Within DFT-HSE06, ordered Cu₂Te₀.₅Se₂.₅ (space group Pmmn, #59) is found to have a density of electronic states g(E) within roughly 0.4 eV on either side of the Fermi level of 0.467 states/eV per atom. Within DFT-r2SCAN, the (11-20) surface of YGaGe (space group P3m1) (4.1 Å film) is found to have a calculated electronic band gap of 0.00 eV. The point defect As_N in Y₂NO (space group R-3m, #166) (1 in 7) was studied in DFT (LDA), where its density of electronic states g(E) within roughly 0.4 eV on either side of the Fermi level equals 0.260 states/eV per atom. Within HSE06+D3(BJ), a 2D slab of BiSbSeTe₂ (space group R-3m, #166) (2 layers) is found to have an E_vac − E_CBM of 4.56 eV. Within mBEEF, the (010) facet of AuAg₄Al (space group Cmmm, #65) (12.5 Å film) (remark: doubtful: it includes the strain energy of another functional's geometry) is found to have a surface energy per unit area of 0.85 J/m². Within DFT-r2SCAN, the point defect In_Zr in ScZrRh₂ (space group Fm-3m, #225) (1 in 8) is found to have a substitution energy E_sub of 0.10 eV. Within DFT-HSE06, the (010) facet of LaPdCuSn₂ (space group P2₁/m, #11) (6.7 Å film) is found to have a calculated electronic band gap of 0.00 eV. The (001) facet of Hf₂V₂C₃ (space group C2/m, #12) (14.9 Å film) was studied in DFT-PBEsol, where its surface energy per unit area equals 2.52 J/m². Within DFT-r2SCAN, the (11-20) surface of NiAgCu2In2 (space group P3m1) (8.8 Å film) is found to have a surface energy per unit area of 0.96 J/m². Within r2SCAN+D3(BJ)-ATM+SOC, the point defect Ga_Ag[0] in Sc₄Au₂AgGa (space group R-3m, #166) (32-atom cell) is found to have a density of electronic states g(E) within roughly 0.4 eV on either side of the Fermi level of 0.709 states/eV per atom. Within DFT-r2SCAN, the (101) facet of LaSc₂In₃ (space group P4/mmm, #123) (10.3 Å film) is found to have a surface energy per unit area of 1.10 J/m². Within DFT-HSE06, the point defect Al_Si (site 2 of 4) in RuSi₄P₄ (space group P1, #1) (1 in 16) is found to have a calculated width of the largest electronic gap close to EF of 1.830 eV and a calculated E_LUMO − E_HOMO of 0.000 eV. Measurements on undoped RuSi4P4 (P1) find a band gap of 1.9 eV (powder, diffuse reflectance). Within DFT-r2SCAN, the point defect S_Mn[0] in BaLaMn₂S₅ (space group P4/mmm, #123) (36-atom cell) (remark: not the ground state) is found to have an average displacement of first-nearest-neighbor atoms away from the defect site of 0.115 Å and a max. displacement of host atoms of 0.234 Å. Within DFT-r2SCAN, CoNi₄Cu₃ (space group P1, #1) is found to have a mean atomic volume of 10.9 A^3/atom. The (101) surface of V8Sn (space group I4/mmm) (8.6 Å film) was studied in HISS (remark: doubtful: it includes the strain energy of another functional's geometry), where its surface energy per unit area equals 2.23 J/m². A neutral P vacancy in SrRuP (space group P4/nmm) (24-atom cell, from the pure elements) was studied in MACE-MPA-0 (machine-learned potential), where its E_form equals 4.14 eV. The (001) facet of Sc₂GeTe₄ (space group P-1, #2) (19.2 Å film) was studied in DFT-PBEsol, where its E_vac − E_CBM equals 4.68 eV. The point defect Znᵢ[0] in Ba₂Pt₃Zn₆ (space group P31m, #157) (33-atom cell) was studied in DFT-r2SCAN, where its max. displacement of host atoms equals 2.196 Å. Within DFT-r2SCAN, the point defect Ag_Ni in Heusler MgNi₂Sb (1 in 16) is found to have a substitution energy E_sub of 1.02 eV. Within DFT-HSE06, a neutral Cd-on-Hg antisite in CdHgZn2Se4 (space group P1) (32-atom cell) is found to have a calculated width of the largest electronic gap close to EF of 1.325 eV and a calculated E_LUMO − E_HOMO of 1.325 eV. Within optB88-vdW, the (100) facet of Ca₃PdZn₈ (space group C2/m, #12) (4.4 Å film) is found to have a density of electronic states g(E) within roughly 0.2 eV on either side of the Fermi level of 0.586 states/eV per atom. Within DFT-HSE06, the (001) facet of V₁₁Ru (space group Immm, #71) (6.2 Å film) (remark: doubtful: it includes the strain energy of another functional's geometry) is found to have a surface energy per unit area of 3.00 J/m². VPd (space group P4/mmm, #123) was studied in SevenNet-l3i5 (machine-learned potential), where its elastic constant C44 equals 75.26 GPa, its ν_VRH equals 0.384, its polycrystalline longitudinal sound velocity equals 5.302 km s⁻¹, its isotropic aggregate VS equals 2.300 km s⁻¹ and its θD from elastic constants equals 319.8 K. TaTi2C2Si (space group P-3m1) was studied in HSEsol, where its density of electronic states g(E) within roughly 0.4 eV on either side of the Fermi level equals 0.212 states/eV per atom. Within WC, the point defect V_Cl[0] in a sheet of Cu₂MoCl₆ (36-atom cell) is found to have a net spin magnetisation per cell of 9 μB and a maximum spin magnetic moment on a single atom of 2.002 μB. A (10-10) film of Cu7Zn2 (about 12 Å thick, with Au for the outermost Cu) was studied in rev-vdW-DF2, where its calculated electronic band gap equals 0.00 eV. Within DFT-HSE06, the (100) facet of CrCuAl (space group P4/nmm, #129) (8.8 Å film) (remark: doubtful: it includes the strain energy of another functional's geometry) is found to have a surface energy per unit area of 2.39 J/m². Within HSEsol, the point defect P_O (next to 2 Ru) in RuWO₅ (space group Pmma, #51) (1 in 20) is found to have a density of electronic states g(E) within roughly 0.4 eV on either side of the Fermi level of 0.142 states/eV per atom. Within HSEsol, a 2D slab of GaAlSe₃ (space group C2/m, #12) (2 layers) is found to have an E_vac − E_CBM of 4.27 eV. Within DFT-PBEsol, PdIn (space group Pm-3m) is found to have a density of electronic states g(E) within roughly 0.4 eV on either side of the Fermi level of 0.342 states/eV per atom. Within OFR2, ordered AlAs₀.₂₅Sb₀.₇₅ (space group I-42m, #121) is found to have a CBM effective mass of 0.23 m₀. Within DFT-PBEsol, the point defect As_W in 2H-tungsten ditelluride (space group P6₃/mmc, #194) (1 in 8) (remark: doubtful) is found to have a net spin magnetisation per cell of 0.197 μB and a maximum spin magnetic moment on a single atom of 0.074 μB.